Q: What does HSE06 give for tetragonal Ag₂BaO₂ in I4₁/amd?
A: The E_form is -1.13 eV atom⁻¹.

Task: estimate the r²SCAN result for monoclinic Sn₂Cu₂Th in P2₁/m.
Answer: E_form -0.38 eV atom⁻¹

Q: What does r²SCAN give for tetragonal GdLiS₂ in I4₁/amd?
A: The maximum local magnetic moment is 6.96 μB, the magnetisation μ_0M is 0.00 T and the energetic preference for ferromagnetism over the lowest-lying alternative ordering is -3 meV per magnetic atom.

Q: What does r2SCAN+U give for orthorhombic V₂SrO₅ in Pmmn?
A: The crystal density is 4.19 g/cm^3 and the energy above the convex hull of competing phases is -2 meV per atom.

Task: estimate the r²SCAN result for monoclinic Zr₈N₅ in Pm.
Answer: net magnetization 0.00 μB/atom

Q: What does r²SCAN give for monoclinic Ga₅Co₂Ge in C2/m?
A: The E_form is -0.09 eV atom⁻¹.

Q: What does r2SCAN+rVV10 give for trigonal Ta₂SnLiS₄ in P-3m1?
A: The crystal density is 7.16 g/cm^3, the energy above the convex hull of competing phases is 60 meV per atom, the cohesion energy is 5.43 eV atom⁻¹ and the density of states at the Fermi energy is 0.20 per eV per atom.

Q: What does r2SCAN+rVV10 give for tetragonal Ag₂Cs₂F₅ in P4/mmm?
A: The E_form is -2.09 eV atom⁻¹.

Q: What does r²SCAN give for triclinic MnCs₅O₄ in P-1?
A: The volume is 27.2 Å³/atom.

Task: estimate the PBE result for cubic ThCs₂Cl₆ in Fm-3m.
Answer: net magnetization 0.00 μB/atom

Q: What does an optimally tuned hybrid (PBE-based) give for trigonal GaCs₂H₃ in P-3m1?
A: The tuned short-range Hartree–Fock exchange fraction is 34.2 % and the spread Ω of the Wannier function used in the optimal tuning is 5.04 Å².

Task: estimate the r2SCAN+U+rVV10 result for monoclinic Mn₂Cl₅ in Cc.
Answer: crystal density 2.97 g/cm^3 and energy above the convex hull of competing phases 45 meV per atom

Q: What does r²SCAN give for trigonal Ti₅As₆ in P-31m?
A: The crystal density is 5.52 g/cm^3, the cohesion energy is 4.62 eV atom⁻¹ and the density of states at the Fermi energy is 0.45 per eV per atom.

Task: estimate the r2SCAN fit to orders result for BaMnZnP2 in P42/mmc (transition: Néel).
Answer: Weiss constant from a fit to ordered spin states -1216 K, spin-wave bandwidth from exchange constants fitted to magnetic orderings 120 meV and spin-wave velocity (total-energy mapping) 47.4 km/s

Task: estimate the HSE06 result for orthorhombic WCsOF₅ in Imm2.
Answer: computed band gap 6.11 eV

Task: estimate the PBE result for Ca2ReN3 in Cmc21.
Answer: computed band gap 0.00 eV

Q: What does r²SCAN give for tetragonal Mn₂LiF₆ in P4₂/mnm?
A: The net magnetization is 1.00 μB/atom.

Task: estimate the r2SCAN+rVV10 result for CrSCl in Pmmn.
Answer: crystal density 3.32 g/cm^3, energy above the convex hull of competing phases 0 meV per atom and cohesion energy 4.01 eV atom⁻¹

Q: What does r²SCAN give for costibite cobalt sulfoantimonide?
A: The volume is 17.0 Å³/atom.
In the lab, it shows a volume of 17.15 Å³/atom (diffraction).

Q: What does HSE06 give for cubic BZO in Pm-3m?
A: The computed E_g (direct) is 4.98 eV, the crystal density is 6.23 g/cm^3 and the energy above the convex hull of competing phases is -48 meV per atom.
Measurements on it find a smallest direct gap of 4.86 eV (cubic perovskite, UV-visible transmittance) and a density of 6.26 g/cm³ (cubic, theoretical (X-ray) density).

Task: estimate the HSE06 result for LaAs2 in P21/c.
Answer: computed E_g (direct) 1.23 eV

Q: What does HSE06 give for monoclinic HgCsBO₃ in C2/c?
A: The computed band gap is 3.55 eV.

Task: estimate the r2SCAN+rVV10 result for tetragonal MnSiP₂ (manganese silicon diphosphide) in I-42d.
Answer: crystal density 3.10 g/cm^3, energy above the convex hull of competing phases 2 meV per atom and cohesion energy 4.22 eV atom⁻¹

Q: What does r2SCAN+rVV10 give for orthorhombic PbCdPo₂ in P2₁2₁2₁?
A: The bulk modulus is 27 GPa.

Task: estimate the r²SCAN result for cubic Rh₂LiAs in Fm-3m.
Answer: volume 12.7 Å³/atom

Task: estimate the r2SCAN+rVV10 result for TlSnF3 in Cmcm.
Answer: modulus of elasticity in shear 13 GPa and Young's modulus 32 GPa

Task: estimate the r²SCAN result for MgAl2S4 in I-42d.
Answer: crystal density 2.05 g/cm^3, energy above the convex hull of competing phases 365 meV per atom and cohesion energy 3.99 eV atom⁻¹

Q: What does r2SCAN+rVV10 give for orthorhombic ReNbO₄Cl₄ in Amm2?
A: The computed E_g (freestanding monolayer) is 2.22 eV.

Task: estimate the r²SCAN result for kyawthuite (bismuth antimonate).
Answer: modulus of elasticity in shear 64.3 GPa and Young's modulus 159 GPa

Q: What does r2SCAN+rVV10 give for V2MoTc2Cl15 in C2?
A: The net magnetization is 0.00 μB/atom.

Q: What does r²SCAN give for cubic RbBiF₆ (rubidium hexafluorobismuthate) in Fm-3m?
A: The volume is 27.5 Å³/atom.
Experiment gives RbBiF6 (R-3) a volume of 16.93 Å³/atom (diffraction).

Q: What does HSE06 give for monoclinic CoF₃ (cobalt(III) fluoride) in C2/c?
A: The computed E_g (direct) is 4.13 eV and the crystal density is 3.71 g/cm^3.
In the lab, CoF3 (phase not stated) shows a density of 3.88 g/cm³ (hexagonal crystals).